When IrCu3Ag2 (space group P-3m1) is calculated with r2SCAN+rVV10, the volume is 14 Å³ per atom.

We ran B1WC on HgMg₃Te₄ (space group P4̄3m, #215) (under 6 GPa pressure) and found that its volume is 30 Å³ per atom.

In the lab, unstrained ReB2 (P63/mmc) shows a volume of 9.08 Å³/atom (diffraction). When ReB2 (space group R-3m) (+0.8% biaxial strain in the (10-10) plane) is calculated with BEEF-vdW, the volume is 9 Å³ per atom.

When Ir₃Ti₂Li (space group P4/mmm, #123) is calculated with PBEsol, the volume is 14 Å³ per atom.

As measured, Nb3Au (Pm-3n) has a volume of 17.73 Å³/atom (diffraction). We ran PET-MAD-S 1.6 (machine-learned potential) on Nb3Au (space group Pm-3n) and found that its volume is 18 Å³ per atom.

We ran r2SCAN+SOC on Cd₆S₅Se (space group C2/m, #12) and found that its volume is 21 Å³ per atom.

When Mo8Pd (space group I4/mmm) is calculated with HISS, the volume is 15 Å³ per atom.

We ran rVV10 on Sn₂HfSe₆ (space group R3̄, #148) (+2.4% strain applied along the [112̄0] axis) and found that its volume is 27 Å³ per atom.